First-principles data

1. ordered Ge0.2Si0.8 (space group I-4m2): PBEsol volume per atom 20.5 Å^3/atom
2. UPt2In (space group I4/mmm), +3% biaxial strain in the (001) plane: LDA (VWN) magnetization M 0.00 Bohr magnetons per atom
3. zeta-CoZn13: LDA volume per atom 12.7 Å^3/atom [lab value: volume = 14.32 Å³/atom (diffraction)]
4. MgAg3 (space group Pmmn): TM reflectivity at 589 nm 89.76 %, imaginary refractive index (589 nm) 4.192, real refractive index (193 nm) 0.824, imaginary refractive index (193 nm) 1.312
5. In5AlP4As2 (space group P3m1), (11-20) plane strained biaxially by +3%, remaining dimensions unchanged: GFN1-xTB (tight binding) E(ε) − E(0) 19.49 meV atom⁻¹, average in-plane stress (σ_xx + σ_yy)/2 (tensile > 0) 3.772 GPa
6. cadmium aluminum fluoride (CdAlF5) (space group Immm), in the CuAlF5 lattice: r²SCAN median optical transition energy E_med 17.50 eV
7. RbKCl2F12 (space group R-3), +2% biaxial strain in the (11-20) plane: r²SCAN (remark: doubtful: two programs disagree under PBEsol) effective mass of electrons 4.03 mₑ
8. C5FeS5 (space group C2/c): r²SCAN hole eff. mass (directional harmonic avg.) 2.041 mₑ
9. InGaNAs (space group Cm): r²SCAN enthalpy of formation -0.16 eV per atom
10. Au-Ag-Zn compound AuAgZn2 (space group Fm-3m): PBEsol+SOC elastic constant C44 64.26 GPa, Hill-averaged Poisson ratio 0.406
11. IFCl2 (space group P-1): HISS+SOC calculated band-gap energy 3.44 eV
12. Fe-Rh compound Fe3Rh5 (space group P4/mmm): PBEsol density of electronic states g(E) within roughly 0.2 eV on either side of the Fermi level 1.295 states/eV per atom, spin polarisation of the electronic states near the Fermi level 15.75 %, largest on-site spin moment 2.276 Bohr magnetons, E_MCA (positive: easy axis, negative: easy plane) -0.101 meV atom⁻¹, magnetocrystalline anisotropy energy density (positive for an easy axis) -1.282 MJ/m³, atomic orbital magnetic moment (most magnetic element) 0.057 Bohr magnetons
13. Fe5Si (space group C2/m), spins ferromagnetic: r2SCAN+rVV10 magnetization M 2.07 Bohr magnetons per atom
14. C4H12Cl2PtS2 (space group P21/c), at 1 GPa: vdW-DF-C09 calculated minimum direct band gap 2.517 eV
15. SbInO3 (space group Pnma): GW (G0W0 from r2SCAN) calculated band-gap energy 2.87 eV
16. SbNO (space group I212121): PBEsol effective mass of electrons 0.44 mₑ
17. YVNO (space group P4/mmm): HSE06 crystallographic density D_x 5.703 g/cm^3, mean nearest-neighbour distance 2.258 angstrom, unit-cell parameter a 3.309 angstrom, length of lattice vector c 4.516 angstrom, average distance from the Y site to its 6 nearest neighbors 2.313 angstrom
18. PbGe3C2 (space group P3m1): r2SCAN+D3(BJ) (remark: doubtful) density of electronic states g(E) within roughly 0.2 eV on either side of the Fermi level 0.104 states/eV per atom
19. titanium gallium carbide (Ti6Ga2C) (space group Fm-3m): MACE-MPA-0 (machine-learned potential) incompressibility 139 GPa
20. gadolinium cobalt telluride (Gd6CoTe2) (space group P-62m), -2% strain applied along the [0001] axis: PBEsol magnetization M 4.95 Bohr magnetons per atom
21. PbHgS2 (space group P3m1): PET-OMat-S (machine-learned potential) isotropic shear modulus μ (Hill approximation) 13.80 GPa, isotropic Young's modulus in the Voigt–Reuss–Hill (VRH) scheme 37.38 GPa, elastic constant C11 67.48 GPa, elastic constant C12 30.99 GPa, elastic constant C13 30.86 GPa, elastic constant C33 64.39 GPa
22. ordered Zr1.5Ti1.5Ir (space group R32): PBEsol+SOC (remark: doubtful: it includes the strain energy of another functional's geometry) enthalpy of formation -0.49 eV per atom
23. barium bismuth tantalum oxide (Ba2BiTaO6) (space group C2/m): HSE06 unit-cell parameter a 10.44 angstrom, b 6.037 angstrom, length of lattice vector c 6.094 angstrom, crystallographic density D_x 8.055 g/cm^3, mean nearest-neighbour distance 2.167 angstrom, interaxial angle β in the conventional cell 125.3 degrees
24. ramsdellite titanium(IV) oxide, +3% strain along [010], no Poisson relaxation: GFN1-xTB (tight binding) calculated band-gap energy 1.98 eV [lab value: unstrained TiO2 (phase not stated): band gap = 3.03 eV (300 K)]